Computed values

BLYP run on CaC2-type LaC2 finished: E_form = -0.30 eV/atom; vs measured: formation enthalpy = -17 kcal/mol (298 K)
PET-OMat (a learned potential that was trained on PBE), at its own relaxed structure and not DFT's run on Ruddlesden-Popper Sr2TiO4 finished: E_form = -3.05 eV/atom; vs measured: formation enthalpy = -2287.8 kJ/mol (tetragonal, 298 K)
revTPSS run on ZrSiS (P4/nmm) finished: stiffness matrix element C33 = 218 GPa, stiffness matrix element C44 = 93.5 GPa, stiffness matrix element C66 = 139 GPa
DFT-r2SCAN run on IrS2 (Pnma) finished: cohesive energy = 4.86 eV/atom; vs measured: cohesive energy = 4.77 eV per atom
r2SCANh run on Re4Si7 (Cm) finished: E_form = -0.49 eV/atom
vdW-DF-cx run on rock-salt LaSe (Fm-3m) finished: E_form = -2.04 eV/atom; vs measured: formation enthalpy = -398.5 kJ/mol (298.15 K, derived from measured atomisation enthalpy, Knudsen effusion mass spectrometry)
r2SCAN+rVV10 run on B2 TiNi finished: magnetic moment = 0.00 Bohr magnetons per atom
DFT-HSE06 run on CaSiN2 (Pbca) finished: calculated lowest direct bandgap = 4.82 eV; vs measured: optical gap = 4.16 eV (orthorhombic, approximate value, diffuse reflection spectrum)
PBE0 run on CsMnBr3 (P63/mmc) finished: stiffness matrix element C33 = 36.5 GPa, stiffness matrix element C44 = 1.0 GPa, stiffness matrix element C66 = 7.0 GPa; vs measured: C33 = 39.3 GPa (single crystal, 298 K, ultrasonic phase comparison), C44 = 2.9 GPa (single crystal, 298 K, ultrasonic phase comparison)
DFT (LDA) run on NaBO2 (R-3c) finished: E_form = -2.50 eV/atom; vs measured: formation enthalpy = -977 kJ/mol (298 K)
RPBE run on ilmenite NaBiO3 finished: length of lattice vector a = 5.725 Å, cell length c = 16.755 Å; vs measured: a = 5.567, c = 15.989 Å (neutron powder diffraction)
r2SCAN+rVV10 run on MnP-type NiSi (Pnma) finished: B0 = 185 GPa; vs measured: bulk modulus = 165 GPa (powder, 300 K, synchrotron X-ray diffraction in a diamond anvil cell)
DFT-r2SCAN run on Ba2YGaTe5 (Cmc21) finished: average volume per atom = 36.4 Å3/atom; vs measured: volume = 34.73 Å³/atom (153 K, diffraction)
MS2 run on HgIn2Se4 (I-4) finished: average volume per atom = 29.1 Å3/atom; vs measured: volume = 28.00 Å³/atom (diffraction)
PET-MAD (a learned potential that was trained on r2SCAN), at its own relaxed structure and not DFT's run on monoclinic ZnWO4 finished: average volume per atom = 10.9 Å3/atom; vs measured: volume = 11.07 Å³/atom (293 K, diffraction)
optB86b-vdW run on Ti2InC MAX phase finished: stiffness matrix element C33 = 256 GPa, stiffness matrix element C44 = 90.3 GPa, stiffness matrix element C66 = 112 GPa
vdW-DF2 run on Ba3P3O10Cl (Pca21) finished: E_form = -2.85 eV/atom
DFT-r2SCAN run on TaFe2 (P63/mmc) finished: local spin moment on Fe = 2.54 μB
DFT-HSE06 run on Ba2HgS5 (Pnma), on the r2SCAN+rVV10 structure finished: calculated lowest direct bandgap = 2.67 eV
DFT-r2SCAN run on TmNi2B2C (I4/mmm) finished: longitudinal acoustic velocity (vL) = 6.10 km/s, shear-wave speed = 3.14 km/s, Debye temperature = 473 K; vs measured: TmNi2B2C (phase not stated): Debye temperature = 320 K (1.5 to 400 K, calorimetric, specific heat)
r2SCAN+D3 run on KLuW2O8 (C2/c) finished: average volume per atom = 12.7 Å3/atom; vs measured: volume = 12.78 Å³/atom (293 K, diffraction)
optB86b-vdW run on BiCdO2Cl (P21/m) finished: average volume per atom = 19.0 Å3/atom; vs measured: volume = 18.65 Å³/atom (293 K, diffraction)
B3LYP run on Mn3Sn (P63/mmc) finished: E_form = 0.03 eV/atom
PBE+D3 run on Cd2SiO4 (Fddd) finished: E_form = -1.87 eV/atom